GeBiTe<sub>2</sub>Se (C2) | MACE-MPA-0+D3(BJ) (machine-learned potential) | volume per atom 30.8 Å^3/atom
SrMoO4 (R-3m) | MACE-MPA-0 (machine-learned potential) | volume per atom 12.5 Å^3/atom [observed: SrMoO4 (I41/a): volume 14.55 Å³/atom (diffraction)]
CaMgO2 (Pmmn) | AM05 | volume per atom 11.7 Å^3/atom
PtPdGeSi (Pmn21) | OFR2 | volume per atom 15.5 Å^3/atom
delafossite copper aluminum oxide (R-3m), -2% equibiaxial strain in (11-20) | PET-MAD-S 1.6 (machine-learned potential) | volume per atom 9.6 Å^3/atom [observed: unstrained CuAlO2 (R-3m): volume 10.04 Å³/atom (diffraction)]
ordered Ga<sub>0.2</sub>Al<sub>0.8</sub>N (Imm2) | DFT (PBEsol) | volume per atom 10.7 Å^3/atom
ordered Si<sub>0.5</sub>Sn<sub>0.25</sub>Ge<sub>0.25</sub> (Cc), -2% [001] uniaxial strain | SevenNet-0 (machine-learned potential) | volume per atom 24.3 Å^3/atom
rhombohedral ordered Ba₀.₅Sr₀.₅HfO₃ (R3) | DFT (PBEsol) | volume per atom 15.1 Å^3/atom